When ordered MnSe0.2Te0.8 (space group I-4m2) is calculated with MACE-MPA-0 (machine-learned potential) (remark: not the ground state), the bulk modulus is 39 GPa.

When Ni2VZn3 (space group P4/mmm) (cell parameters taken from NbNi2Zn3) is calculated with HISS, the DOS within ~0.2 eV of EF is 0.384 states/eV per atom.

We ran DFT (r2SCAN) on PbS2Te3Zn4 (space group Cm) and found that its reciprocal of the direction-averaged inverse hole effective mass is 0.966 m_0.

We ran SCAN+rVV10 on Al4BP5 (space group I-4m2) and found that its reciprocal of the direction-averaged inverse hole effective mass is 0.373 m_0.

We ran DFT (PBEsol) on O3PbZr (space group R-3) and found that its V/N is 16.1 Å^3/atom. Measurements on O3PbZr (Pbam) find a volume of 14.25 Å³/atom (300 K, diffraction).

We ran mBEEF on RhTi3 (space group Cmcm) and found that its ΔEf is -0.50 eV atom⁻¹.

When AlCo8 (space group I4/mmm) (spin-paired calculation) is calculated with DFT (PBEsol), the V/N is 10.2 Å^3/atom.

When Ag9Al5In (space group R3) is calculated with DFT (r2SCAN) (remark: doubtful), the DOS within ~0.4 eV of EF is 0.254 states/eV per atom.